First-principles data

Q: What does PET-OMat-S (machine-learned potential) give for Sn3Sb2 (Pn-3m, no. 224) (+1% biaxial strain in the (001) plane)?
A: The volume per atom is 36.5 Å³ per atom.

Task: estimate the PBE result for Ni3Zn2Al (P4/mmm, no. 123).
Answer: formation energy from the elements -0.37 eV atom⁻¹

Q: What does PBEsol give for TaNbV4 (F-43m)?
A: The formation energy from the elements is -0.07 eV atom⁻¹.

Q: What does PBEsol give for PbCdSeTe (Amm2) (at 4 GPa)?
A: The maximum distance from Pb to its first-shell neighbors is 3.103 Å and the volume change is -7.616 %.

Task: estimate the LDA result for La2MnCoSi2 (P-4m2, no. 115).
Answer: DOS near E_F (about ±0.2 eV) 0.987 states/eV per atom and maximum atom-resolved spin moment 0.000 μB

Task: estimate the PBEsol result for KNaSeO4 (P-3m1, no. 164).
Answer: formation energy from the elements -1.39 eV atom⁻¹

Q: What does PW91 give for Pb2ZrSnO6 (Pmm2) (on the lattice of Pb2TiSnO6)?
A: The calculated E_gap is 2.36 eV.

Task: estimate the PBEsol result for Pb2TiNbO6 (Pmm2, no. 25).
Answer: formation energy from the elements -2.25 eV atom⁻¹

Q: What does PW91 give for HfZr2TiO8 (C222) (+3.6% biaxial strain in the (001) plane, other dimensions held)?
A: The E_strained − E_unstrained is 38.03 meV/atom and the ⟨σ_∥⟩ (tension positive) is 11.48 GPa.

Task: estimate the MACE-MPA-0 (machine-learned potential) result for InSe (Pnnm, no. 58).
Answer: volume per atom 28.7 Å³ per atom

In the lab, WMoS2Se2 (alloy, P63/mmc) shows an optical gap of 1.74 eV (nanostructure, UV-Vis absorbance).
Task: estimate the GW (G₀W₀@PBEsol) result for WMoS2Se2 (P-6m2, no. 187).
Answer: calculated E_gap 1.04 eV

Task: estimate the WC result for Al5P4As (Cm, no. 8) (remark: doubtful).
Answer: m_e* 0.31 m₀

Task: estimate the PBE result for layered LiNiO2 (R-3m, no. 166) (-0.75% biaxial strain in the (0001) plane).
Answer: relative change in the (0001) interplanar spacing 0.494 %

Task: estimate the r2SCAN result for HfWN2 (P-6m2) (at 4 GPa).
Answer: volume per atom 10.7 Å³ per atom

Task: estimate the PBEsol+U result for TaNb2VO10 (Pm, no. 6) (-2% uniaxial strain along [010]) (remark: doubtful: the differences between the cells may be largely numerical noise or rounding).
Answer: m_e* 1.40 m₀

Task: estimate the PBEsol result for CsAgCl2 (Cmcm).
Answer: m_e* 0.37 m₀

Task: estimate the PBEsol result for InLiO (P4/mmm, no. 123) (-1.5% biaxial strain in the (001) plane).
Answer: relative change in the (001) interplanar spacing 0.287 %

Q: What does PBEsol give for PbCd2S3 (Cc, no. 9) (P1 order)?
A: The volume per atom is 26.9 Å³ per atom.

Q: What does PBE give for Pd5CdAs (P4/mmm, no. 123)?
A: The volume per atom is 16.6 Å³ per atom.

In experiments on NbO2 (distorted rutile (low-temperature tetragonal), I41/a), the band gap is 0.57 eV (film, 20 nm, FTIR reflectance and transmittance).
Task: estimate the PBE result for NbO2 (I41/a).
Answer: calculated E_gap 0.19 eV

When unstrained Si (Fd-3m) is measured, the volume is 20.02 Å³/atom (diffraction).
Task: estimate the SCC-DFTB (tight binding) result for 2H-Si (-1% uniaxial strain along [1-100]).
Answer: volume per atom 20.3 Å³ per atom

Q: What does r2SCAN+rVV10 give for TiMg (P-6m2, no. 187) (remark: doubtful: it includes the strain energy of another functional's geometry)?
A: The formation energy from the elements is 0.24 eV atom⁻¹.

Q: What does HSE06 give for Cd3MnS4 (Pmm2, no. 25)?
A: The calculated E_gap is 2.32 eV.

Task: estimate the PBE result for GaAl7N8 (P3m1) (at 4.5 GPa).
Answer: harmonic mean of the directional hole effective masses 0.803 m₀